Calculated properties

| Formula | Symmetry | System | experimental value | Theory | Remark | Volume [Å³ per atom] |
|---|---|---|---|---|---|---|
| Hf2Zr2CN3 | P-3m1, trigonal | - | - | WC | - | 11.9 |
| Ba4SrTe5 | I4/mmm, tetragonal | - | - | vdW-DF2 | - | 45.6 |
| LaScPd2Ga2 | P-3m1, trigonal | - | - | MACE-MPA-0 (machine-learned potential) | - | 20.4 |
| Mg3Hg2O5 | Immm, orthorhombic | - | - | r2SCAN meta-GGA | - | 11.7 |
| Mo6RuCo | Pm-3, cubic | - | - | r2SCAN meta-GGA | - | 14.9 |
| NiO2F2 | P-1, triclinic | - | - | rVV10 | - | 11.4 |
| VRhSb | F-43m, cubic | at a pressure of 7.5 GPa | - | DFT-LDA | - | 16.9 |
| RbKSn2Sb2 | P4mm | - | - | r²SCAN+D3(BJ) | - | 38.0 |
| KAgZn3O4 | Cm, monoclinic | - | - | r2SCAN meta-GGA | - | 13.5 |
| B3 beryllium selenide | - | - | - | r2SCAN meta-GGA | - | 17.2 |
| MgScZr | I4mm, tetragonal | - | - | LDA+SOC | - | 21.7 |
| scandium monoantimonide | P63/mmc, hexagonal | at a pressure of 1 GPa | ScSb (Fm-3m) at ambient pressure: volume 24.87 Å³/atom (diffraction) | DFT-LDA | - | 24.1 |
| In3GaP2Sb2 | Cm, monoclinic | - | - | DFT (PBEsol) | - | 28.2 |
| Hg5S3Te2 | Imm2, orthorhombic | - | - | BEEF-vdW | - | 31.7 |
| Mg2Zn3O5 | I4/mmm | +3% biaxial strain in the (001) plane | - | rigid-ion Morse (force field) | - | 9.6 |
| Sc2GeSe | R-3m, rhombohedral | - | - | SCAN | - | 20.8 |
| Sr2IrBiO6 | P-1 | - | - | r2SCAN meta-GGA | not the ground state; doubtful | 14.3 |
| HfAlSe | P4/nmm, tetragonal | - | - | optB86b-vdW | - | 19.2 |
| cristobalite-type boron orthophosphate | I-4, tetragonal | at a pressure of 4 GPa | BPO4 (I-4) at ambient pressure: volume 10.38 Å³/atom (diffraction) | PET-OMAD-S (machine-learned potential) | - | 10.0 |
| Ti5Mo3 | Cmmm, orthorhombic | - | - | r2SCAN meta-GGA | - | 16.2 |
| zinc silicon nitride | R-3m, rhombohedral | - | - | DFT (PBEsol) | - | 8.5 |
| Rb2HfBr4I2 | C2/m | - | - | AM05 | - | 40.8 |
| diplatinum silicide | I4/mmm, tetragonal | - | volume 15.49 Å³/atom (diffraction) | TPSS | - | 15.5 |
| Sn2GeSi5 | P3m1 | -1.6% biaxial strain in the (0001) plane | - | HSE06 hybrid DFT | - | 23.2 |